GAM predicts that C18H4Br4N4S4 [P-1] (remark: doubtful) has a direction-averaged hole mass m$_h$ (harmonic mean) of 1.984 m₀.
SCAN+rVV10 predicts that high-temperature BaSiO$_3$ has a calculated lowest direct bandgap of 5.314 eV.
vdW-DF2 predicts that GaZnPdIr$_2$FeTi$_2$ [I2$_1$2$_1$2$_1$] (ε_[100] = -1.2%, uniaxial) has a density of states within about 0.4 eV of the Fermi energy of 0.364 states/eV per atom, a spin polarization near E$_F$ of 8.29 % and a largest local spin magnetic moment μ$_{spin}$ of 0.444 μ_B.
GW (G₀W₀@HSE06) gives ZrPt2Se6 [C2/m] (-2.4% biaxial strain in the (001) plane) a calculated lowest direct bandgap of 1.295 eV.
DFT-LDA predicts that PdAu$_2$In$_2$ intermetallic [P$\bar{3}$m1] has a density of states within about 0.2 eV of the Fermi energy of 0.377 states/eV per atom.
r²SCAN gives RbVBr6 [F-43m] (+4.5% uniaxial strain along [001]) a strain energy of 1.156 meV per atom and a uniaxial normal stress (compression negative) of 0.266 GPa.
GGA-PBEsol predicts that Dy$_2$O$_2$Se [P$\bar{3}$m1] has a mean atomic volume of 16.8 Å³/atom.
GGA-PBEsol gives V2Cu3Pd3 [Fmmm] (remark: without LO-TO splitting) a top zone-centre optical mode of 262 cm-1.
GGA-PBEsol gives the thallium gallium aluminum antimonide Tl$_3$GaAlSb$_5$ [Imm2] ((010) in-plane biaxial strain of -0.8%) a density of states within about 0.2 eV of the Fermi energy of 0.068 states/eV per atom, a strain energy of 0.967 meV per atom and a mean in-plane stress σ$_∥$ (positive = tensile) of -0.582 GPa.
r²SCAN gives Ca5Au2 [C2/c] (-2.4% uniaxial strain along [010]) a lattice parameter a of 16.92 Å, a b lattice parameter of 6.748 Å, a c of 7.810 Å, a volumetric mass density of 4.467 g/cc, an average nearest-neighbor distance of 3.016 Å and a shortest bond length from Au to its first coordination sphere of 2.987 Å. In the lab, Ca5Au2 (C2/c) shows a = 16.857, b = 6.809, c = 7.746 Å (diffraction, on the paper's own axes).
HSE predicts that the strontium palladium silicide SrPd$_2$Si$_2$ [P4/nmm] (+3.38% shear deformation between [001] and [110]) has a density of states within about 0.2 eV of the Fermi energy of 0.365 states/eV per atom.
GGA-PBEsol predicts that CoAg$_3$Cu$_2$ intermetallic [C2/m] (parallel spins) has a lattice parameter a of 8.948 Å, a b lattice parameter of 2.721 Å, a c of 7.491 Å, a volumetric mass density of 10.12 g/cc and an average nearest-neighbor distance of 2.568 Å.